Calculated properties

Ga8RhSc2 (P4/mmm); DFT-r2SCAN (remark: metallic, and in good metals electrons carry most of the heat); bulk over shear modulus 2.02; longitudinal sound speed 4.83 km/s; transverse sound speed 2.64 km/s; mean sound speed 2.94 km/s; Debye temperature 342 K; minimum lattice thermal conductivity 0.86 W/(m K)
AsBaSe2 (C2); r²SCAN+rVV10; bulk over shear modulus 2.97; longitudinal sound speed 3.04 km/s; transverse sound speed 1.46 km/s; mean sound speed 1.65 km/s; Debye temperature 156 K; minimum lattice thermal conductivity 0.34 W/(m K)
Zr3PdPt2Zn3 (P-62m); DFT-r2SCAN (remark: metallic, and in good metals electrons carry most of the heat); bulk over shear modulus 3.23; longitudinal sound speed 4.57 km/s; transverse sound speed 2.14 km/s; mean sound speed 2.41 km/s; Debye temperature 277 K; minimum lattice thermal conductivity 0.74 W/(m K)
As2F12MnO4S2 (Fdd2); r²SCAN+U; bulk over shear modulus 1.90; longitudinal sound speed 2.57 km/s; transverse sound speed 1.43 km/s; mean sound speed 1.59 km/s; Debye temperature 193 K; minimum lattice thermal conductivity 0.50 W/(m K)
InMg5Zn2 (I4/mcm); DFT-r2SCAN (remark: metallic, and in good metals electrons carry most of the heat); bulk over shear modulus 2.58; longitudinal sound speed 4.38 km/s; transverse sound speed 2.21 km/s; mean sound speed 2.48 km/s; Debye temperature 269 K; minimum lattice thermal conductivity 0.65 W/(m K)
Pr2S5Sn (Pbam); DFT-r2SCAN; bulk over shear modulus 2.16; longitudinal sound speed 4.81 km/s; transverse sound speed 2.57 km/s; mean sound speed 2.87 km/s; Debye temperature 303 K; minimum lattice thermal conductivity 0.70 W/(m K)
MgTiZn2 (P4/mmm); DFT-r2SCAN (remark: metallic, and in good metals electrons carry most of the heat); bulk over shear modulus 1.61; longitudinal sound speed 5.40 km/s; transverse sound speed 3.15 km/s; mean sound speed 3.49 km/s; Debye temperature 411 K; minimum lattice thermal conductivity 1.0 W/(m K)
CaGa2Mg2Zn2 (R-3m); DFT-r2SCAN (remark: metallic, and in good metals electrons carry most of the heat); bulk over shear modulus 1.22; longitudinal sound speed 5.16 km/s; transverse sound speed 3.23 km/s; mean sound speed 3.56 km/s; Debye temperature 390 K; minimum lattice thermal conductivity 0.88 W/(m K)
HfNiZn11 (C2/m); DFT-r2SCAN (remark: metallic, and in good metals electrons carry most of the heat); bulk over shear modulus 1.86; longitudinal sound speed 4.78 km/s; transverse sound speed 2.67 km/s; mean sound speed 2.97 km/s; Debye temperature 367 K; minimum lattice thermal conductivity 0.96 W/(m K)
Ir5Sc6 (Immm); DFT-r2SCAN (remark: metallic, and in good metals electrons carry most of the heat); bulk over shear modulus 2.28; longitudinal sound speed 4.76 km/s; transverse sound speed 2.50 km/s; mean sound speed 2.80 km/s; Debye temperature 319 K; minimum lattice thermal conductivity 0.80 W/(m K)
As3Ni5Sr (Cmcm); DFT-r2SCAN (remark: metallic, and in good metals electrons carry most of the heat); bulk over shear modulus 2.34; longitudinal sound speed 5.27 km/s; transverse sound speed 2.75 km/s; mean sound speed 3.07 km/s; Debye temperature 372 K; minimum lattice thermal conductivity 0.99 W/(m K) [lab value: Debye temperature = 338 K (from the low-temperature heat capacity, on a single crystal)]
Ag2InS4Sr (I-42m); DFT-r2SCAN (remark: metallic, and in good metals electrons carry most of the heat); bulk over shear modulus 2.53; longitudinal sound speed 4.12 km/s; transverse sound speed 2.10 km/s; mean sound speed 2.35 km/s; Debye temperature 246 K; minimum lattice thermal conductivity 0.57 W/(m K)
CuPtSbSe3 (P212121); DFT-r2SCAN; bulk over shear modulus 2.27; longitudinal sound speed 3.26 km/s; transverse sound speed 1.72 km/s; mean sound speed 1.92 km/s; Debye temperature 203 K; minimum lattice thermal conductivity 0.47 W/(m K)
Al3CuNb2 (R-3m); DFT-r2SCAN (remark: metallic, and in good metals electrons carry most of the heat); bulk over shear modulus 1.29; longitudinal sound speed 7.39 km/s; transverse sound speed 4.56 km/s; mean sound speed 5.03 km/s; Debye temperature 607 K; minimum lattice thermal conductivity 1.5 W/(m K)
CeP (Fm-3m); r²SCAN+rVV10 (remark: metallic, and in good metals electrons carry most of the heat); bulk over shear modulus 1.24; longitudinal sound speed 4.95 km/s; transverse sound speed 3.09 km/s; mean sound speed 3.40 km/s; Debye temperature 343 K; minimum lattice thermal conductivity 0.71 W/(m K)
CuPdSrZn2 (Imm2); DFT-r2SCAN (remark: metallic, and in good metals electrons carry most of the heat); bulk over shear modulus 4.77; longitudinal sound speed 3.66 km/s; transverse sound speed 1.48 km/s; mean sound speed 1.68 km/s; Debye temperature 186 K; minimum lattice thermal conductivity 0.51 W/(m K)